Simulation summary

compound	space group	system	functional	remark	result	expt.
(110)-oriented MgV2O6 surface	C2/m	13.0 Å thick film	GGA-PBEsol	-	average distance from each atom to its closest neighbor 1.724 Å; distance between the top and bottom atomic planes of the slab 12.26 Å; shortest interatomic contact 1.627 Å	-
NbSSe	P-6m2	Ta dopant on a Nb site (next to 6 S), 1/8 substitution	r²SCAN	doubtful: it includes the strain energy of another functional's geometry	substitutional energy -0.1 eV	-
Si3GeC2O2S2	P1	-	GGA-PBE	-	theoretical density 2.748 g/cm³; average distance from each atom to its closest neighbor 1.813 Å; lattice constant a 5.585 Å; b-axis length 5.684 Å; c lattice constant 5.729 Å; mean nearest-neighbour (NN) distance of germanium for a coordination number of 2 1.866 Å	-
HfSeTe	-	neutral Te antisite on the Se site in a sheet, 48-atom host supercell, chemical potentials taken from the elemental phases	PET-OMAD-S (machine-learned potential)	-	energy of formation 0.7 eV	-
Ge2Sc2Se5	P-3m1	two-dimensional structure, thickness of 2 layers	rev-vdW-DF2	-	average distance from each atom to its closest neighbor 2.720 Å; vertical distance between the top and bottom atoms 28.69 Å; avg. interlayer spacing 15.88 Å	-
CaMg2Sb2	-	thin (0001)-oriented layer, t ≈ 8 Å, outermost Mg atoms replaced with Cd	HSE06@PBE	-	calculated energy band gap 1.4 eV	-
BeNi	R-3m	-	r²SCAN	-	V/N 9 A^3/atom	-
rock-salt LiCl	Fm-3m	-	DFT-LDA	-	V/N 15 A^3/atom	volume = 17.00 Å³/atom (diffraction)
orthorhombic GeS	Pnma	sheet, 1 layer	GGA-PBE	-	calculated energy band gap 1.7 eV	GeS (Pnma): band gap = 1.6 eV (nanostructure, 60 layers, absorption edge)
TiHf2NbO8	C2/m	neutral Hf vacancy, 36-atom host supercell, chemical potentials taken from the elemental phases	r²SCAN	doubtful: it includes the strain energy of another functional's geometry	energy of formation 7.5 eV	-
MoFeAl	I4mm	(100) surface, 5.7 Å film	GGA-PBEsol	doubtful	specific surface energy 3.0 J/m²	-
B4P3N	Pm-3m	-	MACE-MPA-0 (machine-learned potential)	-	B0 171 GPa	-
CaMg2	P63/mmc	-	PW91	-	density of states N(E) averaged over approximately EF ± 0.4 eV 0.655 states/eV per atom	-
InGa2Sb3	Imm2	-	GGA-PBE	-	B0 42 GPa	-
(010)-oriented MgCdZnO3 surface	Cm	10.0 Å thick film	HSE06@PBE	-	EA 4.2 eV	-
HfTeS2	P21/m	two-dimensional structure, thickness of 2 layers	PBE+D3(BJ)	doubtful: differences from other cells or methods may come from unequal k-meshes, smearings or other settings	cleaving energy 0.5 J/m²	-
CdI2-type IrTe2	-	Bi dopant on an Ir site, 1/9 substitution	PBE+D3(BJ)	-	lattice constant a 4.013 Å; c lattice constant 5.221 Å; average bond length at the dopant site (6 nearest neighbors) 2.984 Å; relative change in volume per atom 3.463 %	-
Ag2AlGaAs2I2	C2	(100) surface, 12.3 Å film	PBEsol+D3	doubtful: it includes the strain energy of another functional's geometry	specific surface energy 0.6 J/m²	-
YSc2AlN4	R3m	-	DFT-LDA	-	Voigt–Reuss–Hill shear modulus 141.7 GPa; Hill-averaged Young's modulus 349.6 GPa; elastic stiffness c11 409.0 GPa; elastic stiffness c12 134.1 GPa; elastic stiffness c13 107.8 GPa; elastic stiffness c33 451.7 GPa	-
orthorhombic NiGe	Pnma	-	GGA-PBEsol	-	V/N 13 A^3/atom	volume = 13.40 Å³/atom (diffraction)
Al3As2Sb	I-4m2	-	GGA-PBEsol	-	lattice constant a 4.133 Å; c lattice constant 17.52 Å	-
(110)-oriented ordered Nb0.5Ta0.5C surface	P4/mmm	4.4 Å thick film	MACE-MPA-0 (machine-learned potential)	-	specific surface energy 1.9 J/m²	-
ordered Ga0.5ScAl0.5BN3	Cm	-	PET-OMAD-S (machine-learned potential)	-	B0 166 GPa	-
(11-20)-oriented Ca2N surface	R-3m	8.9 Å thick film	GGA-PBEsol	-	WF 2.4 eV	Ca2N (R-3m): work function = 2.6 eV (photoemission)